First-principles data

- cubic Pt3Al, -0.8% biaxial strain in the (110) plane: PBEsol+SOC mean density of states in a window of roughly ±0.2 eV centred on EF 0.654 states/eV per atom, average vF 3.552 10⁵ m/s
- B20 CrGe (P213), at 3 GPa: PBEsol mean density of states in a window of roughly ±0.2 eV centred on EF 0.989 states/eV per atom, DOS spin polarization near EF 24.01 %, highest spin moment of any atom 0.673 μ_B
- Nb7Si (I4/mmm): LAK E_form -0.08 eV per atom
- Mg2HgCdTe4 (P3m1): SevenNet-0 (machine-learned potential) E_form -0.61 eV per atom
- Co2Pt (Cm): PBEsol calculated VBM–CBM gap 0.00 eV
- In6N2P3Sb (Pm): r²SCAN calculated VBM–CBM gap 0.00 eV
- NiWO4 (P2/c), at 8 GPa: r²SCAN atomic volume 10.2 Å3/atom [observed: NiWO4 (P2/c) at ambient pressure: volume = 10.65 Å³/atom (diffraction)]
- NbCo3 (I4/mmm): PBEsol unit cell dimension a 3.595 Å, lattice parameter c 7.243 Å, ρ 9.570 g/cm3, mean nearest-neighbour distance 2.542 Å, min. Nb–1NN distance 2.542 Å, maximum distance from Nb to its first-shell neighbors 2.551 Å
- MgAl2Se4 (I-42m): HSE06+BSE refractive index at 589 nm including excitonic effects 2.583
- Li2Ga2SiS6 (Cc): MACE-MPA-0+D3(BJ) (machine-learned potential) lowest zone-center optical phonon frequency (negative if imaginary) 55.12 1/cm
- Mg3Hg2ZnTe6 (Cm), on the lattice of Cd3Hg2ZnTe6: PBEsol hole conductivity effective mass (directional harmonic mean) 0.231 mₑ
- Pb3CdSSe3 (Imm2), +2% uniaxial strain along [100]: rVV10 total energy per atom referenced to zero strain 1.994 meV/atom, uniaxial stress σ (positive in tension) 1.133 GPa